Computed values

crystal  symmetry  system  expt.  method  result
D019 Fe$_3$Sn  -  +5.4% shear strain between [11-20] and [0001]  unstrained Fe3Sn (P63/mmc): ordered moment 2.27 μB (single crystal, for Fe, 2 K, SQUID saturation magnetisation per Fe)  AM05  D(E) averaged from about 0.2 eV below to about 0.2 eV above E$_F$ 0.674 states/eV per atom; spin polarisation in the vicinity of the Fermi level -13.23 %; maximum atom-resolved spin moment 2.375 μ_B
PdNb$_2$S$_4$Se$_2$  C2/m  -0.5% uniaxial strain along [010]  -  HSE06+D3(BJ)  D(E) averaged from about 0.2 eV below to about 0.2 eV above E$_F$ 0.132 states/eV per atom; E$_{strained}$ − E$_{unstrained}$ 0.225 meV atom⁻¹; longitudinal stress in uniaxial tension (+) or compression (−) -0.840 GPa
HfTiZnIn  P4mm  -  -  PBEsol  D(E) averaged from about 0.2 eV below to about 0.2 eV above E$_F$ 0.922 states/eV per atom; ⟨v$_F$⟩ 2.737 10⁵ m/s; G$_{Hill}$ 53.05 GPa; isotropic Young's modulus in the Voigt–Reuss–Hill (VRH) scheme 137.6 GPa; elastic tensor component C$_{11}$ 164.5 GPa; elastic tensor component C$_{12}$ 85.53 GPa
CuPSe  Pmn2$_1$  -  -  LDA  D(E) averaged from about 0.2 eV below to about 0.2 eV above E$_F$ 0.411 states/eV per atom